First-principles data

Crystal & Symmetry & Case & Theory & Remark & Result & expt. \\
\hline
tetragonal Nb$_{3}$MoRu$_{2}$ & P4/mmm, No. 123 & - & WC & doubtful & density of states within about 0.2 eV of the Fermi level 0.788 states/eV per atom & - \\
Ti4Al5 & I4/mmm & (110) surface, 18.3 Å film & r2SCAN meta-GGA & - & mean distance to the nearest neighbour 2.735 Å; distance between the film's outermost nuclei 16.42 Å; shortest distance between two atoms 2.689 Å & - \\
tetragonal PdSe & P4$_{2}$/m, No. 84 & Hf$_\text{Pd}$ (site 1 of 3), 1 out of 16 & GGA-PBEsol & - & density of states within about 0.4 eV of the Fermi level 0.234 states/eV per atom & - \\
rhombohedral Ba$_{4}$NiO$_{6}$ & R$\bar{3}$c, No. 167 & neutral Li$_\text{i}$, 44 atoms/cell & r2SCAN meta-GGA & - & net spin moment of the cell 1 μB; largest spin moment on one atom 0.818 μB & - \\
tetragonal Rb$_{2}$NaNbOF$_{5}$ & I4mm, No. 107 & neutral V$_\text{Rb}$, 30 atoms/cell & r2SCAN meta-GGA & - & mean outward shift of the defect site's first shell of neighbours 0.070 Å; largest shift of a host atom 0.119 Å & - \\
hexagonal SrBi$_{2}$O$_{6}$ & P6$_{3}$/mcm, No. 193 & (10$\bar{1}$1) slab, t$_{film}$ = 8.8 Å & GGA-PBEsol & - & ionization potential 7.24 eV & - \\
tetragonal ordered Hf$_{0.5}$Ti$_{0.5}$NiGe$_{2}$ & P4mm, No. 99 & Ta$_\text{Hf}$, 1 out of 4 & optB86b-vdW & doubtful: it includes the strain energy of another functional's geometry & substitution energy 1.06 eV & - \\
monoclinic Ga$_{6}$AlP$_{5}$As$_{2}$ & Cm, No. 8 & neutral V$_\text{As}$ (site 1 of 2), 42 atoms per supercell, pure elements as reference & DFT-LDA & doubtful: it includes the strain energy of another functional's geometry & formation energy 3.63 eV & - \\
triclinic Cs$_{2}$SnHg$_{2}$Te$_{4}$ & P$\bar{1}$, No. 2 & neutral V$_\text{Hg}$, 36 atoms per supercell, pure elements as reference & DFT-LDA & doubtful: it includes the strain energy of another functional's geometry & formation energy 0.77 eV & - \\
tetragonal EuFe$_{2}$Si$_{2}$ & I4/mmm, No. 139 & Ru$_\text{Fe}$, 1 out of 10 & HSE06 hybrid DFT & - & density of states within about 0.4 eV of the Fermi level 0.392 states/eV per atom; spin polarisation near the Fermi level 38.28 %; net spin moment of the cell 56.78 μB; largest spin moment on one atom 6.862 μB & - \\
Ti$_{3}$PdAl$_{2}$ & - & (100)-oriented film, approximately 10 Å in thickness, {110}-oriented in the parent tetragonal frame, zinc in place of the outermost aluminum & GGA-PBEsol & - & density of states within about 0.2 eV of the Fermi level 1.064 states/eV per atom; spin polarisation near the Fermi level -7.92 %; largest spin moment on one atom 0.932 μB & - \\
tetragonal HfRh$_{2}$Ga & I4/mmm, No. 139 & Ni$_\text{Rh}$, 1 out of 16 & PET-OMat-S (machine-learned potential) & - & substitution energy 0.98 eV & - \\
La$_{3}$CoAl$_{3}$Si$_{2}$ & - & (10$\bar{1}$0)-oriented film, slab thickness of about 12 Å, indexed in the ordered cell, La atoms nearest the surface replaced with Y & GGA-PBEsol & - & mean distance to the nearest neighbour 2.675 Å; height between the outermost atoms 10.55 Å; distance from a replaced site to the nearest atom of the rest of the film 2.766 Å & - \\
Ca2GaAl & Cmcm & - & r2SCAN meta-GGA & - & density of states within about 0.4 eV of the Fermi level 0.557 states/eV per atom & - \\
trigonal ordered K$_{0.5}$Na$_{0.5}$CdSb & P$\bar{3}$m1, No. 164 & (11$\bar{2}$0) slab, t$_{film}$ = 4.8 Å & PET-OMAD-S (machine-learned potential) & - & surface energy 0.34 J/m² & - \\
hexagonal Rb$_{3}$OI & P6$_{3}$/mmc, No. 194 & (11$\bar{2}$0) slab, t$_{film}$ = 15.4 Å & MACE-MPA-0 (machine-learned potential) & - & surface energy 0.10 J/m² & - \\
hexagonal K$_{3}$AgF$_{4}$ & P6$_{3}$/mmc, No. 194 & - & GGA-PBEsol & doubtful & hole mass (harmonic mean over directions) 2.247 m_e & - \\
trigonal In$_{2}$GeSTe$_{2}$ & P3m1, No. 156 & (11$\bar{2}$0) slab, t$_{film}$ = 4.1 Å & r2SCAN meta-GGA & - & surface energy 0.10 J/m² & - \\
tetragonal Ta$_{2}$Mo & I4/mmm, No. 139 & neutral Ta$_\text{Mo}$, Ta-rich limit, 27-atom supercell & HSE06 hybrid DFT & doubtful: it includes the strain energy of another functional's geometry & formation energy 0.21 eV & - \\
monoclinic LaP$_{2}$ & Cc, No. 9 & Ba$_\text{La}$ (site 3 of 4), 1 out of 8 & GGA-PBEsol & - & substitution energy 1.91 eV & - \\
tetragonal LaAgOSe & P4/nmm, No. 129 & (100) slab, t$_{film}$ = 10.2 Å & HISS+SOC & - & computed smallest direct gap 1.895 eV & - \\
hexagonal CoNiCu$_{2}$ & P$\bar{6}$m2, No. 187 & Zn$_\text{Cu}$ (next to 6 Cu and 6 Ni), 6.25% Zn substitution & GGA-PBEsol & - & density of states within about 0.4 eV of the Fermi level 0.995 states/eV per atom; spin polarisation near the Fermi level -37.28 %; net spin moment of the cell 13 μB; largest spin moment on one atom 1.636 μB & - \\
Ba2PI & R-3m & neutral Ba vacancy, 28-atom cell, from the pure elements & GGA-PBEsol & - & formation energy 4.69 eV & - \\
Mo3B2 & P4/mbm & Zn substituting for Mo (6-fold site), 1 in 18 & HSE06 hybrid DFT & - & density of states within about 0.4 eV of the Fermi level 0.366 states/eV per atom & - \\
NbMnPd14 & P4/mmm & In substituting for Pd (site 1 of 5), 1 in 28 & GGA-PBEsol & - & substitution energy -1.74 eV & - \\
monoclinic K$_{3}$SiTe$_{3}$ & C2/m, No. 12 & B$_\text{Si}$, 1 out of 4 & r2SCAN meta-GGA & - & computed widest gap near the Fermi level 1.433 eV; computed gap between filled and empty levels 0.615 eV & - \\
NiZn2Al6 & P-62m & - & PBEsol+DMFT & - & largest lasting moment of a d shell in the paramagnet 0.000 μB; largest instantaneous moment of a d shell 0.932 μB; mass enhancement of the quasiparticles 1.016 & - \\
MgF2 & Pbcn & Bi substituting for Mg, 1 in 8 & DD-r2SCANH & - & computed widest gap near the Fermi level 5.372 eV; computed gap between filled and empty levels 5.041 eV; net spin moment of the cell 1 μB; largest spin moment on one atom 0.474 μB & undoped MgF2 (P42/mnm): band gap = 12.0 eV \\
monoclinic Ti$_{6}$C$_{5}$F & C2/m, No. 12 & neutral V$_\text{C}$ (site 3 of 3), 36 atoms per supercell, pure elements as reference & r2SCAN meta-GGA & - & formation energy 2.03 eV & - \\
monoclinic Ta$_{2}$Nb$_{5}$ & C2/m, No. 12 & neutral Nb$_\text{Ta}$, 28 atoms/cell & r2SCAN meta-GGA & doubtful: the result may have an error that comes from the set-up or the analysis & mean outward shift of the defect site's first shell of neighbours 0.004 Å & - \\
TaTe4 & P4/mcc & - & HSE06 hybrid DFT & - & computed band gap 0.00 eV & band gap = 0 eV (metallic, no gap) \\
monoclinic Ti$_{5}$TaN$_{6}$ & C2/m, No. 12 & (010) slab, t$_{film}$ = 4.5 Å & r2SCAN meta-GGA & - & mean distance to the nearest neighbour 2.058 Å; distance between the film's outermost nuclei 2.958 Å; shortest distance between two atoms 2.011 Å & - \\